DFT results

| compound | space group | system | experiment | method | result |
|---|---|---|---|---|---|
| monoclinic CuTa | C2/m, No. 12 | (010) in-plane biaxial strain of +1% | - | GGA-PBE | cell length a 12.68 Å; b 4.154 Å; c lattice constant 6.784 Å; mass density 12.96 g cm⁻³; mean distance to the closest neighbouring atom 2.531 Å; minimum first-shell distance around Cu 2.396 Å |
| orthorhombic CdSbSnBr | Pmmn, No. 59 | under uniaxial strain of +1.5% in the [010] direction | - | GGA-PBEsol | cell length a 4.053 Å; b 4.316 Å; c lattice constant 12.55 Å; mass density 6.547 g cm⁻³; mean distance to the closest neighbouring atom 3.029 Å; minimum first-shell distance around Cd 2.946 Å |
| SnGe9Si6 | P3m1 | +1% uniaxial strain along [0001] | - | GGA-PBE | cell length a 4.015 Å; c lattice constant 26.71 Å; mass density 4.189 g cm⁻³; mean distance to the closest neighbouring atom 2.456 Å; minimum first-shell distance around Ge 2.416 Å; largest Ge–ligand distance in the first coordination shell 2.574 Å |
| tetragonal Al₂CuNi | P4/mmm, No. 123 | - | - | GGA-PBEsol | cell length a 2.903 Å; c lattice constant 5.823 Å; mass density 5.962 g cm⁻³; mean distance to the closest neighbouring atom 2.499 Å |
| orthorhombic Nb₅TaN₆ | Pmm2, No. 25 | (100) in-plane biaxial strain of -1% | - | GGA-PBEsol | cell length a 2.951 Å; b 8.482 Å; c lattice constant 5.017 Å; mass density 9.647 g cm⁻³; mean distance to the closest neighbouring atom 2.194 Å; minimum first-shell distance around Ta 2.187 Å |
| hexagonal manganese(II) sulfide (MnS) | P6₃/mmc, No. 194 | at p = 3 GPa | MnS (α, Fm-3m) at ambient pressure: density 3.99 g/cm³ (pycnometry) | GGA-PBE | cell length a 3.461 Å; c lattice constant 5.859 Å; mass density 4.753 g cm⁻³; mean distance to the closest neighbouring atom 2.478 Å; minimum first-shell distance around Mn 2.478 Å; largest Mn–ligand distance in the first coordination shell 2.478 Å |
| SnSi3O8 | C2 | at 6 GPa | - | GGA-PBEsol | cell length a 6.552 Å; b 6.475 Å; c lattice constant 6.777 Å; mass density 3.823 g cm⁻³; mean distance to the closest neighbouring atom 1.652 Å; minimum first-shell distance around Si 1.614 Å |
| cubic Ni₁₆Mn₆As₇ | Fm3̄m, No. 225 | - | a = 11.4 Å (diffraction) | GGA-PBE | cell length a 11.32 Å |